{"formula": "orthorhombic Zr5Ga2Si", "sg": "Cmcm", "case": "He at an interstitial site", "xc": "r²SCAN", "binding energy of one added He atom [eV]": -1.90, "volume that one added He atom takes up [Å³]": 5.1, "change of the cell's net moment with one He atom added [μB]": 0.00}
{"formula": "Rb2PoI6", "sg": "Fm-3m", "xc": "HSE06", "computed least direct gap [eV]": 2.45}
{"formula": "tetragonal strontium nickel tungstate", "xc": "r2SCAN+U", "volume [Å³ per atom]": 12.3, "experiment": "volume 12.22 Å³/atom (diffraction)"}
{"formula": "cubic LiGaGe", "sg": "F-43m", "xc": "r2SCAN+rVV10", "volume [Å³ per atom]": 17.4, "experiment": "LiGaGe (P63mc): volume 17.07 Å³/atom (diffraction)"}
{"formula": "4H-SiC, doped with 10^18.8 cm⁻³ Al, grown at 1800 °C with anion share 1", "xc": "VASP (PBEsol with hybrid band edges)", "log10 of the holes per cm³": 16.47, "acceptor level [eV]": 0.354, "log10 of the compensating charge per cm³": 14.86, "supersaturation [eV]": -0.727}
{"formula": "γ-Ga", "sg": "Cmcm", "case": "(221) surface", "xc": "r²SCAN", "surface energy [J/m²]": 0.56, "experiment": "Ga (Cmce): mean surface energy 0.77 J/m² (293 K)"}
{"formula": "rhombohedral AgBiTe2 (silver bismuth telluride)", "sg": "R-3m", "xc": "r2SCAN+rVV10", "density [g/cm³]": 8.18, "energy above competing phases [meV/atom]": 13, "cohesive energy [eV/atom]": 2.87, "experiment": "AgBiTe2 (phase not stated): density 8.14 g/cm³ (X-ray density)"}
{"formula": "B2 PdBe(100)", "sg": "Pm-3m", "xc": "GGA-PBE", "work function [eV]": 4.41}